Computed values

Crystal & Symmetry & Case & Method & Mean atomic volume [Å³/atom] & experiment \\
\hline
Cd$_2$SeTe & P-4m2 & -0.8% biaxial strain in the (001) plane & PET-OMAD-S+D3(BJ) (machine-learned potential) & 29.9 & - \\
trigonal selenium & P3$_2$21 & - & PET-OMat-S+D3(BJ) (machine-learned potential) & 25.3 & volume 27.10 Å³/atom (diffraction) \\
MgZnO$_2$ & P3m1 & P3m1 order with 17% unlike pairs & DFT (PBEsol) & 11.9 & - \\
TaB$_2$ (tantalum diboride) & P6$_3$/mmc & - & r2SCAN meta-GGA & 9.8 & TaB2 (P6/mmm): volume 8.81 Å³/atom (diffraction) \\
CdCrS$_2$ & R3m & - & DFT (PBEsol) & 22.2 & - \\
YSc$_2$N$_3$ & I4/mmm & - & DFT (PBEsol) & 12.3 & - \\
AlB$_2$ (aluminum diboride) & P6/mmm & -4.5% biaxial strain in the (0001) plane & DFT (PBE) & 7.9 & - \\
In3GaSe3S & P3m1 & +0.5% biaxial strain in the (0001) plane & PBE+D3(BJ) & 27.4 & - \\